Calculated properties

compound & space group & case & method & volume per atom [Å³/atom] & observed \\
\hline
NiPtSi2 & Pmn2_1, No. 31 & - & PBEsol & 13 & - \\
MoO3 & Ama2 & - & SevenNet-0+D3(BJ) (machine-learned potential) & 16 & MoO3 (Pnma): volume = 12.69 Å³/atom (diffraction) \\
Zr2CN & P-3m1 & - & MACE-MPA-0 (machine-learned potential) & 13 & - \\
baddeleyite-type titanium dioxide & - & - & SevenNet-0 (machine-learned potential) & 10 & volume = 8.68 Å³/atom (diffraction) \\
GaN6Sc5 & P-6m2, No. 187 & +3% uniaxial strain along [0001] & PBEsol & 13 & - \\
Al2O6PbSn & R32, No. 155 & - & r²SCAN & 11 & - \\
La2O3 (lanthanum oxide) & P-3m1, No. 164 & +1.2% biaxial strain in the (10-10) plane & PET-MAD-S 1.6 (machine-learned potential) & 16 & unstrained La2O3 (Ia-3): volume = 18.62 Å³/atom (diffraction) \\
Co11Mo2NiTa2 & Amm2, No. 38 & -1.5% biaxial strain in the (001) plane & EAM (force field) & 12 & - \\